When $\mathrm{K_{Ra}}$ in Ra$_2$ZrSnO$_6$ (Fm-3m, no. 225) (1 in 8) is calculated with r2SCAN meta-GGA, the energy of substitution is 4.37 eV.

When In$_4$Al$_2$P$_2$Sb$_3$As (Pm, no. 6) is calculated with r2SCAN meta-GGA, the mass density is 4.901 g/cm^3, the mean nearest-neighbour distance is 2.555 Å, the lattice parameter along the a axis is 7.494 Å, the lattice constant b is 4.331 Å, the unit-cell parameter c is 10.60 Å and the β (conventional cell) is 90.19 °.

When $\mathrm{Ag_{Fe}}$ (site 2 of 5) in Fe$_5$Co$_2$Ni (R3m, no. 160) (1 in 20) is calculated with r2SCAN meta-GGA, the energy of substitution is 1.10 eV.

We ran DFT (PBEsol) on a sheet of Ta$_2$CrS$_5$Se (Cm, no. 8) (1 layer) (remark: doubtful: it includes the strain energy of another functional's geometry) and found that its formation energy per atom is -0.97 eV per atom.

When $\mathrm{Hf_{Mo}}$ (next to 4 Mo and 12 Ru) in Ti$_3$Mo$_3$Ru$_7$ (R3m, no. 160) (1 in 12) is calculated with r2SCAN-L (remark: doubtful: it includes the strain energy of another functional's geometry), the energy of substitution is -2.04 eV.

We ran optB86b-vdW+SOC on a (11-20) slab of U$_2$AsN$_2$ (P-3m1, no. 164) (5.7 Å film) and found that its WF is 3.30 eV.

When $\mathrm{v_{Ti}}^{0}$ (next to 2 C and 4 O) in Ti$_4$CO$_5$ (P-1, no. 2) (30-atom cell) is calculated with GFN1-xTB (tight binding), the density of states N(E) averaged over approximately E$_F$ ± 0.4 eV is 1.011 states/eV per atom.

When the (110) surface of NbW2Ge2Si4 (I4mm) (6.9 Å film) is calculated with BLYP (remark: doubtful: it includes the strain energy of another functional's geometry), the specific surface energy is 1.36 J m-2.

We ran r2SCAN+rVV10+SOC on the (11-20) surface of Ca4N2BrI (R-3m) (5.6 Å film) and found that its CBM depth below vacuum is 2.28 eV.

When a (100) slab of NaMg$_2$InSe$_4$ (I-42m, no. 121) (9.4 Å film) is calculated with HISS, the computed band gap is 2.50 eV.

When $\mathrm{Au_{Pt}}$ (site 3 of 3) in Pt$_3$SnSeS$_7$ (Cm, no. 8) (16.7% Au) is calculated with HSE06+D3(BJ) (remark: doubtful: the run may have ended in a false, metastable or unconverged electronic or spin state), the computed HOMO-LUMO gap is 0.000 eV, the total spin moment per cell is 0.000 μ_B and the largest local magnetic moment (spin contribution) is 0.000 μ_B.

In experiments on MoSe1.5Te0.5 (alloy, P63/mmc), the optical gap is 1.42 eV (1 layer, photoluminescence peak). When a sheet of ordered MoSe$_{1.5}$Te$_{0.5}$ (P2/m, no. 10) (3 layers) is calculated with r2SCAN+D3(BJ), the computed band gap is 0.91 eV.

We ran r2SCAN meta-GGA on a neutral S vacancy in CuSn2S4 (Fd-3m) (28-atom cell) and found that its maximum host-atom displacement Δr$_{max}$ is 0.502 Å.

When a (110) slab of Sc$_4$AgCu (P4/mmm, no. 123) (4.6 Å film) is calculated with PET-OMat-S (machine-learned potential), the specific surface energy is 0.95 J m-2.

We ran r2SCAN meta-GGA on S substituting for Te in Na3TeF (Pm-3m) (1 in 8) and found that its energy of substitution is -0.05 eV.

We ran DFT (PBEsol) on a (010) slab of LuYO$_4$ (Cm, no. 8) (5.4 Å film) and found that its CBM depth below vacuum is 1.58 eV.

We ran r2SCAN+rVV10 on $\mathrm{v_{Ga}}^{0}$ in MnGa$_2$SbO$_8$ (Cmmm, no. 65) (24-atom cell) and found that its density of states N(E) averaged over approximately E$_F$ ± 0.4 eV is 0.390 states/eV per atom, its electron spin polarization in an energy window around E$_F$ is 86.66 %, its total spin moment per cell is 1 μ_B and its largest local magnetic moment (spin contribution) is 2.087 μ_B.

When W substituting for In in wurtzite InN (P63mc) (1 in 18) is calculated with r2SCAN meta-GGA (remark: doubtful), the energy of substitution is 1.11 eV.

We ran HSE06 hybrid DFT on a (100) slab of Ag$_4$Cu (Cmcm, no. 63) (4.0 Å film) and found that its WF is 4.36 eV.

When Bi at the Al position in antiperovskite Ti<sub>3</sub>AlC (site fraction 1/8) is calculated with vdW-DF3-opt2 (remark: doubtful: it includes the strain energy of another functional's geometry), the energy of substitution is 0.91 eV.

We ran HSEsol+SOC on InTaOBr$_4$ (C2, no. 5) and found that its average electron effective mass is 0.68 m_e.

We ran DFT (PBEsol) on Zr$_4$AuGa (P4/mcc, no. 124) and found that its V/N is 20.1 Å^3/atom.

When the (100) surface of SiGe (C2) (12.3 Å film, hydrogen-capped) is calculated with MS-PBEl, the CBM depth below vacuum is 3.40 eV.

We ran DFT (PBEsol) on TiNbAl$_6$ (P4/mmm, no. 123) and found that its V/N is 15.5 Å^3/atom.

When Ba$_2$UNiO$_6$ (Fm-3m, no. 225) is calculated with PBEsol+U, the V/N is 14.1 Å^3/atom.

When a (110) slab of MgCu$_2$In (Fm-3m, no. 225) (8.9 Å film) is calculated with DFT-LDA (remark: doubtful: it includes the strain energy of another functional's geometry), the specific surface energy is 1.10 J m-2.

We ran MACE-MPA-0 (machine-learned potential) on HfLiAu$_3$Hg (Cm, no. 8) and found that its formation energy per atom is -0.32 eV per atom.

When HfSc$_5$Ru$_8$In$_2$ (P2/m, no. 10) is calculated with r2SCAN+SOC (remark: doubtful: it includes the strain energy of another functional's geometry), the mixing energy relative to Hf$_3$Ru$_4$In and Sc$_3$Ru$_4$In in the R-3m structure is -12.35 meV/atom.

When Ba2Ir2SO3 (Pm) is calculated with r2SCAN meta-GGA, the average distance between O and its 2 nearest neighbours is 2.043 Å and the average distance between S and its 2 nearest neighbours is 2.295 Å.

When $\mathrm{W_{Y}}^{0}$ in lithium yttrium tungstate (P2/c, no. 13) (48-atom cell) is calculated with HSE06 hybrid DFT (remark: doubtful: differences from other cells or methods may come from unequal k-meshes, smearings or other settings), the largest local magnetic moment (spin contribution) is 1.458 μ_B.

We ran r2SCAN meta-GGA on Sc$_4$Pd$_4$SnPb (P4/m, no. 83) and found that its formation energy per atom is -0.88 eV per atom.

We ran DFT (PBEsol) on the (100) surface of EuRhSi3 (I4mm) (4.2 Å film) and found that its WF is 4.26 eV.